DFT results

| Crystal | Symmetry | System | Functional | Remark | Result | lab value |
|---|---|---|---|---|---|---|
| K2Mg2PSb | P4mm | - | PET-OMat-S (machine-learned potential) | without LO-TO splitting | highest Γ-point phonon frequency 298 1/cm | - |
| Ga2AlBP4 | P-42m | on the lattice of Ga2AlBAs4 | DFT (r2SCAN) | - | softest optical mode frequency at q = 0 (negative if unstable) 118.7 1/cm | - |
| MgHg3SeTe3 | R3m | - | SOGGA | - | theoretical electronic band gap 0.0 eV | - |
| MgBeGeSiAs4 | I-4 | - | DFT (PBEsol) | without LO-TO splitting | highest Γ-point phonon frequency 477 1/cm | - |
| Rb2KTlI4 | P2/m | uniaxial [100] strain of +2.4%, laterally clamped | DFT (PBEsol) | without LO-TO splitting | highest Γ-point phonon frequency 106 1/cm | - |
| Hf2PtSe6 | R-3 | - | MS-B86bl | doubtful: it includes the strain energy of another functional's geometry | ΔEf -0.9 eV atom⁻¹ | - |
| Mg2ZnSe2Te | I-4m2 | - | PET-OMat-S (machine-learned potential) | without LO-TO splitting | highest Γ-point phonon frequency 310 1/cm | - |
| Fe3Se | Cmcm | - | DFT (PBEsol) | without LO-TO splitting | highest Γ-point phonon frequency 288 1/cm | - |
| copper(I) tetracyanoborate | P-43m | (001) biaxial strain, ε∥ = -2.4%, ε⊥ = 0 | DFT (PBEsol) | - | softest optical mode frequency at q = 0 (negative if unstable) 40.85 1/cm; mean clamped-ion dielectric constant 3.380; directionally averaged long-wavelength refractive index 1.839; refractive index difference ne − no 0.019 | - |
| cobalt monoboride | P6_3/mmc | keeping the PtB lattice | HISS | without LO-TO splitting | highest Γ-point phonon frequency 838 1/cm | - |
| SrInFeF6 | P3m1 | - | hybrid DFT (HSE06) | - | V/N 14 Å³/atom | - |
| Sc6Os3RuAu2 | I4mm | - | DFT (PBEsol) | - | bulk elastic modulus 153 GPa | - |
| BiTeF | P6_3mc | - | SOGGA | - | softest optical mode frequency at q = 0 (negative if unstable) 11.98 1/cm; mean clamped-ion dielectric constant 9.984; directionally averaged long-wavelength refractive index 3.160 | - |
| Ca2SbAu | I4/mmm | - | DFT (PBEsol) | - | maximum zone-centre phonon frequency ω_max of the modelled cell 201.6 1/cm | - |
| PbS2 | Pbcn | - | GAM | - | theoretical electronic band gap 0.6 eV | - |
| arsenic triselenide | C2/m | - | HSE12 | - | theoretical electronic band gap 1.2 eV | As2Se3 (amorphous): optical gap = 1.7 eV (optical absorption edge) |
| Sr2SbSnP | P2_1/m | - | GW (G0W0@r²SCAN) | - | theoretical electronic band gap 1.0 eV | - |
| Ta2BeNb3 | R-3m | - | PET-OMat-S (machine-learned potential) | - | softest optical mode frequency at q = 0 (negative if unstable) 90.05 1/cm | - |
| CaPtO3 | Cmcm | - | DFT (r2SCAN) | - | a-axis length 3.151 Å; lattice constant b 9.911 Å; lattice parameter c 7.373 Å; D_calc 8.169 g/cc; mean nearest-neighbour distance 2.087 Å | a = 3.126, b = 9.92, c = 7.351 Å (on the paper's own axes) |
| Cs2AsCl5 | I4mm | - | DFT (r2SCAN) | doubtful | electron band mass 1.70 m_0 | - |
| orthorhombic LaScO3 | Pnma | - | PET-OMAD-S+D3(BJ) (machine-learned potential) | - | maximum zone-centre phonon frequency ω_max of the modelled cell 639.8 1/cm | - |
| Rh2ZnIn | P4/mmm | - | DFT (r2SCAN) | - | D_calc 10.80 g/cc; mean nearest-neighbour distance 2.654 Å; a-axis length 3.105 Å; lattice parameter c 6.155 Å; average nearest-neighbor distance at the 8-coordinate In site 2.739 Å | - |
| LiZn2GaS4 | I-42m | - | DFT (PBEsol) | - | ΔEf -0.9 eV atom⁻¹ | - |
| MoPt2Se4Te2 | P-3m1 | - | mTASK | - | total magnetic moment per atom 0.3 Bohr magnetons per atom | - |